First-principles data

HSE06 gives a two-dimensional crystal of ordered WSe<sub>1.5</sub>S<sub>0.5</sub> (+0.5% biaxial strain in its plane) a computed bandgap energy of 2.20 eV.
PBE gives ordered GaP<sub>0.625</sub>As<sub>0.375</sub> (#6) (+1.5% biaxial strain in the (100) plane, other dimensions held) a computed bandgap energy of 0.73 eV.
HSE06 gives SnTiSi<sub>2</sub>O<sub>8</sub> (#143) (P3 order with 50% unlike pairs) a computed bandgap energy of 5.07 eV.
HSE06 predicts that ZrOS (#216) has a computed bandgap energy of 2.24 eV.
PBE0@PBE predicts that a two-dimensional crystal of ordered Sn<sub>0.5</sub>Ge<sub>0.5</sub>S (on the lattice of SnGeSe2) has a computed bandgap energy of 2.76 eV.
vdW-DF-cx predicts that NbTaSe<sub>5</sub> (#63) has a computed bandgap energy of 0.00 eV.
PBEsol gives SnPbBa<sub>2</sub>Se<sub>6</sub> (#123) a computed bandgap energy of 0.00 eV.
PBE predicts that HfO<sub>2</sub> (#29) (+0.75% biaxial strain in the (001) plane) has a computed bandgap energy of 4.48 eV. In the lab, unstrained HfO2 (phase not stated) shows a band gap of 5.9 eV.
PBE+D3(BJ) gives Zn<sub>17</sub>Lu<sub>2</sub> (#166) (+2.4% biaxial strain in the (0001) plane) a computed bandgap energy of 0.00 eV.
PBE gives NbGaO<sub>4</sub> (#119) a computed bandgap energy of 1.71 eV.
HSE06@PBE predicts that ordered Ba<sub>0.5</sub>Ca<sub>0.5</sub>ZrO<sub>3</sub> (#44) (+3% shear strain between [001] and [010]) has a computed bandgap energy of 5.58 eV.
SCAN gives ReTaS<sub>3</sub>Te (#156) a computed bandgap energy of 0.00 eV.
r2SCAN+D3(BJ) gives WSe<sub>3</sub> (#130) (-1.5% biaxial strain in the (001) plane) a computed bandgap energy of 0.55 eV.
PBE0 gives InScN2 (P3m1) (+2% uniaxial strain along [1-100], other dimensions held) a computed bandgap energy of 3.05 eV.
HSE06@PBE gives AlB<sub>5</sub>N<sub>6</sub> (#189) a computed bandgap energy of 5.21 eV.
HSE03 gives CsBrF (I4/mmm) a computed bandgap energy of 3.72 eV.
GW (G₀W₀@PBE) predicts that wurtzite LiBr has a computed bandgap energy of 7.35 eV. When LiBr (NaCl structure, Fm-3m) is measured, the band gap is 7.95 eV.
HSE06@PBE gives Al<sub>3</sub>YO<sub>6</sub> (#146) a computed bandgap energy of 6.93 eV.
r2SCAN predicts that ordered Ba<sub>0.5</sub>Ca<sub>0.5</sub>TiO<sub>3</sub> (#123) (+2.25% shear strain between [110] and [001]) has a computed bandgap energy of 2.21 eV.
r2SCAN predicts that D022 Al<sub>3</sub>Ta (+1% uniaxial strain along [001]) has a computed bandgap energy of 0.00 eV. As measured, unstrained Al3Ta (I4/mmm) has a band gap of 0 eV (metallic, no gap).
PBEsol+D3 predicts that InGaTe2 (R3m) (remark: doubtful: the gap is so narrow that the bands may be crossed or inverted) has a computed bandgap energy of 0.03 eV.
HSEsol predicts that WCu<sub>2</sub>S<sub>2</sub>Se<sub>2</sub> (#42) (at 4 GPa) has a computed bandgap energy of 1.35 eV.
PBE0@PBE gives Mg2ZnO3 (Immm) (+1.5% biaxial strain in the (001) plane) a computed bandgap energy of 5.34 eV.
PBEsol gives wurtzite MgTe (#186) (at 1.5 GPa) a computed bandgap energy of 2.31 eV. Experiment gives MgTe (β, wurtzite, P63mc) at ambient pressure a band gap of 3.49 eV (direct).
PBEsol0 gives tetragonal TiBaO<sub>3</sub> (#99) a computed bandgap energy of 3.91 eV. As measured, it has a band gap of 3.25 eV.
r2SCAN+SOC gives Al<sub>2</sub>Sr (#227) (on the lattice of BaAl2) a computed bandgap energy of 0.00 eV.
PBEsol gives a two-dimensional crystal of ReMoS<sub>4</sub> (-1.5% biaxial strain in its plane) a computed bandgap energy of 0.00 eV.
r2SCAN predicts that γ-GaSe (#160) has a computed bandgap energy of 1.29 eV. As measured, it has a band gap of 2.1 eV (Photoluminescence).
PBEsol gives AlInCO (#156) (-1.2% biaxial strain in the (0001) plane) a computed bandgap energy of 0.00 eV.
PBEsol gives boron carbide (B<sub>13</sub>C<sub>2</sub>) (+1.5% biaxial strain in the (10-10) plane) a computed bandgap energy of 0.00 eV.
PBEsol gives Cd5SeTe4 (R3m) (+1.6% biaxial strain in the (0001) plane) a computed bandgap energy of 0.39 eV. When unstrained Cd5SeTe4 (alloy, F-43m) is measured, the band gap is 1.43 eV (photoluminescence).
HSE06 gives ordered Sn<sub>0.25</sub>Si<sub>0.75</sub>C (#156) a computed bandgap energy of 1.92 eV.